diiron trioxide (Fe2O3) (Pna21, No. 33); r2SCAN+U; site magnetic moment (max.): 3.90 μB; volume magnetization μ_0M: 0.00 T; magnetic energy difference ΔE = E_other − E_FM (lowest-energy other order): -234 meV per magnetic atom [measured: Fe2O3 (Pna21): ordered moment = 3.7 μB (nanostructure, for Fe, neutron powder diffraction at 200 K), saturation moment per atom = 0.09378 μB (nanostructure, 5 K, SQUID magnetometry)]
Hf3VTe2 (C2/m); r2SCAN+rVV10; site magnetic moment (max.): 1.79 μB; volume magnetization μ_0M: 0.00 T; absolute value of the spin polarization at E_F: 0.0 %; magnetic energy difference ΔE = E_other − E_FM (lowest-energy other order): -39 meV per magnetic atom
zinc nickel oxide (ZnNiO2) (P4/mmm, No. 123); r2SCAN+U+rVV10; site magnetic moment (max.): 1.66 μB; volume magnetization μ_0M: 0.00 T; magnetic energy difference ΔE = E_other − E_FM (lowest-energy other order): -115 meV per magnetic atom
Sc2Mn3Os intermetallic (P63/mmc, No. 194); r2SCAN; site magnetic moment (max.): 3.16 μB; volume magnetization μ_0M: 0.00 T; absolute value of the spin polarization at E_F: 0.0 %; magnetic energy difference ΔE = E_other − E_FM (lowest-energy other order): -281 meV per magnetic atom
tungsten cobalt silicide (WCoSi) (P4122, No. 91); r2SCAN; site magnetic moment (max.): 0.87 μB; volume magnetization μ_0M: 0.30 T; absolute value of the spin polarization at E_F: 31 %; magnetic energy difference ΔE = E_other − E_FM (lowest-energy other order): 24 meV per magnetic atom
lutetium magnesium carbide (Lu3MgC) (Pm-3m, No. 221); r2SCAN; site magnetic moment (max.): 0.19 μB; volume magnetization μ_0M: 0.10 T; absolute value of the spin polarization at E_F: 35 %; magnetic energy difference ΔE = E_other − E_FM (lowest-energy other order): 30 meV per magnetic atom
cesium manganese beryllium arsenide (CsMn2Be2As3) (P4mm, No. 99); r2SCAN+rVV10; site magnetic moment (max.): 3.82 μB; volume magnetization μ_0M: 0.00 T; magnetic energy difference ΔE = E_other − E_FM (lowest-energy other order): -447 meV per magnetic atom
EuPtCd2 intermetallic (Cmcm, No. 63); r2SCAN; site magnetic moment (max.): 6.75 μB; volume magnetization μ_0M: 0.00 T; absolute value of the spin polarization at E_F: 0.0 %; magnetic energy difference ΔE = E_other − E_FM (lowest-energy other order): -4 meV per magnetic atom
strontium manganese oxide (SrMn2O4) (R-3m, No. 166); r2SCAN+U+rVV10 (remark: the magnetic order is undecided); site magnetic moment (max.): 3.12 μB; volume magnetization μ_0M: 0.00 T
vanadium tungsten carbide (VWC2) (P63/mmc, No. 194); r2SCAN; site magnetic moment (max.): 0.72 μB; volume magnetization μ_0M: 0.00 T; absolute value of the spin polarization at E_F: 0.0 %; magnetic energy difference ΔE = E_other − E_FM (lowest-energy other order): -5.2 meV per magnetic atom
copper thiochromite (CuCr2S4) (P2/m, No. 10); PBE; site magnetic moment (max.): 2.35 μB; volume magnetization μ_0M: 0.00 T; absolute value of the spin polarization at E_F: 0.0 %; magnetic energy difference ΔE = E_other − E_FM (lowest-energy other order): -111 meV per magnetic atom [measured: CuCr2S4 (spinel, Fd-3m): saturation moment per atom = 0.71 μB]
calcium manganese bromide (CaMnBr4) (Fdd2, No. 43); r2SCAN+U; site magnetic moment (max.): 4.57 μB; volume magnetization μ_0M: 0.00 T; magnetic energy difference ΔE = E_other − E_FM (lowest-energy other order): -11 meV per magnetic atom
Mg4Mn2TiO8 (I4/mmm); r2SCAN+U; site magnetic moment (max.): 4.17 μB; volume magnetization μ_0M: 0.00 T; magnetic energy difference ΔE = E_other − E_FM (lowest-energy other order): -63.1 meV per magnetic atom
iron osmium chloride (FeOsCl8) (P2, No. 3); r2SCAN+U+rVV10; site magnetic moment (max.): 3.88 μB; volume magnetization μ_0M: 0.00 T; magnetic energy difference ΔE = E_other − E_FM (lowest-energy other order): -32 meV per magnetic atom
lithium manganese vanadium oxide (Li2MnVO4) (Pc, No. 7); r2SCAN+U; site magnetic moment (max.): 4.12 μB; volume magnetization μ_0M: 0.00 T; magnetic energy difference ΔE = E_other − E_FM (lowest-energy other order): -10 meV per magnetic atom
potassium ferrate(V) (K3FeO4) (I-42m, No. 121); r2SCAN+rVV10; site magnetic moment (max.): 2.10 μB; volume magnetization μ_0M: 0.00 T; magnetic energy difference ΔE = E_other − E_FM (lowest-energy other order): -1 meV per magnetic atom
lanthanum scandium uranium oxide (LaSc2UO6) (Pmc21, No. 26); r2SCAN+U; site magnetic moment (max.): 2.39 μB; volume magnetization μ_0M: 0.00 T; magnetic energy difference ΔE = E_other − E_FM (lowest-energy other order): -8 meV per magnetic atom
cobalt manganese oxide (CoMn3O4) (Cmmm, No. 65); r2SCAN+U; site magnetic moment (max.): 4.24 μB; volume magnetization μ_0M: 0.00 T; magnetic energy difference ΔE = E_other − E_FM (lowest-energy other order): -66 meV per magnetic atom
Mn3Zn2 (I4/mmm); r2SCAN; site magnetic moment (max.): 3.87 μB; volume magnetization μ_0M: 0.00 T; absolute value of the spin polarization at E_F: 0.0 %; magnetic energy difference ΔE = E_other − E_FM (lowest-energy other order): -78 meV per magnetic atom
potassium sodium chromium fluoride (KNaCr2F6) (Pc, No. 7); PBE; site magnetic moment (max.): 3.10 μB; volume magnetization μ_0M: 0.65 T; magnetic energy difference ΔE = E_other − E_FM (lowest-energy other order): 12.5 meV per magnetic atom
FeCo4Al3 intermetallic (Im-3m, No. 229); PBE; site magnetic moment (max.): 2.67 μB; volume magnetization μ_0M: 0.63 T; absolute value of the spin polarization at E_F: 100 %; magnetic energy difference ΔE = E_other − E_FM (lowest-energy other order): 41 meV per magnetic atom
TlFeF6 (R-3); PBE0; site magnetic moment (max.): 4.13 μB; volume magnetization μ_0M: 0.00 T; magnetic energy difference ΔE = E_other − E_FM (lowest-energy other order): -10 meV per magnetic atom
NaMn2SbSe (I4mm, No. 107); r2SCAN; site magnetic moment (max.): 4.05 μB; volume magnetization μ_0M: 0.00 T; magnetic energy difference ΔE = E_other − E_FM (lowest-energy other order): -390 meV per magnetic atom
Gd6NiAl2 intermetallic (Immm, No. 71); r2SCAN; site magnetic moment (max.): 7.36 μB; volume magnetization μ_0M: 0.00 T; absolute value of the spin polarization at E_F: 0.0 %; magnetic energy difference ΔE = E_other − E_FM (lowest-energy other order): -21 meV per magnetic atom